DFT results

formula, symmetry, case, theory, remark, result, experiment
alpha-cristobalite-type CO2, -, under an applied pressure of 9 GPa, PET-OMAD-S+D3(BJ) (machine-learned potential), -, cell volume per atom 7 Å³/atom, "CO2 (Pa-3) at ambient pressure: volume 14.82 Å³/atom (150 K, diffraction)"
CdMnTe2, Pmmm, +2.4% shear strain between [010] and [100], revTPSS, -, magnetic moment 0.0 Bohr magnetons per atom, -
wurtzite AlSb, -, -, r2SCAN+D3(BJ)-ATM+SOC, -, elastic tensor component C33 121.8 GPa; elastic tensor component C44 25.64 GPa, -
CdMgS2, R3m, -, HSE06@PBE, -, "calculated direct gap E_g,dir 2.764 eV", -
Y2AlBN4, "Pm, #6", -, PBEsol, -, harmonic mean of the directional hole effective masses 1.517 m₀, -
W2B, I4/mcm, -3% biaxial strain in the (001) plane, PBE, -, electronic DOS in a window of about ±0.2 eV centered on the Fermi energy 0.554 states/eV per atom; E(ε) − E(0) 38.64 meV per atom; average in-plane stress (tensile positive) -17.13 GPa, -
ordered In0.25Ga0.5Al0.25Sb, "R3m, #160", ε_biax = -3% in the (0001) plane, r²SCAN, -, cell volume per atom 29 Å³/atom, -
InAu2Sb3, P3m1, -, PBEsol, -, E_form 0.1 eV per atom, -
NbW3S7Se, Pm, "+2% biaxial strain in the (001) plane, other dimensions held", LDA, "doubtful: the average over energy may be far from the value at the Fermi level itself, and can even change the other way", electronic DOS in a window of about ±0.4 eV centered on the Fermi energy 0.229 states/eV per atom, -
ordered Sn0.25Ge0.625Si0.125, "P3m1, #156", -, MS2, -, cell volume per atom 25 Å³/atom, -
Pb2HfSnO6, "Pmm2, #25", -, PBEsol, -, electron effective mass 0.33 m₀, -
ScAlN2, P3m1, -, PBEsol, doubtful, harmonic mean of the directional hole effective masses 4.707 m₀, -